How well do first-principles methods describe Hg3Se2Br2 (C2/m)?

Density: expt.: 7.577 g/cm³ (monoclinic, X-ray density); 7.24 g/cm³ (powder) | calculated: r2SCAN+rVV10 7.55 g/cm³
Band gap: expt.: 2.22 eV (direct) | calculated: PBE0 3.19 eV; DFT-LDA 1.09 eV; r2SCAN+D3 1.79 eV; PBEsol-1/2, on the r2SCAN+rVV10 structure 2.41 eV; G0W0@PBE, on the r2SCAN+rVV10 structure 2.41 eV; GGA-PBE 1.49 eV; LAK 1.83 eV; HLE17, on the r2SCAN+rVV10 structure 1.98 eV; HSE06+D3 2.26 eV; GGA-PBEsol 1.25 eV; HSE06 with spin-orbit coupling, on the r2SCAN+rVV10 structure 2.27 eV; LC-ωPBE, on the r2SCAN+rVV10 structure 7.00 eV; evGW0, on the r2SCAN+rVV10 structure 2.86 eV; revTPSS 1.73 eV
Volume: expt.: 28.79 Å³/atom (diffraction) | calculated: r2SCANh 30.16 Å³/atom; GGA-PBE 32.15 Å³/atom; r²SCAN 30.2 Å³/atom; DFT-LDA 27.16 Å³/atom; vdW-DF3-opt2 29.1 Å³/atom; optB88-vdW 29.89 Å³/atom; HSEsol 29.05 Å³/atom; GGA-PBEsol 28.84 Å³/atom; PBE0 31.53 Å³/atom; rVV10 30.2 Å³/atom; HSE06+D3 28.1 Å³/atom; BEEF-vdW 32.9 Å³/atom; r2SCAN+D4 29.41 Å³/atom; vdW-DF-cx 28.68 Å³/atom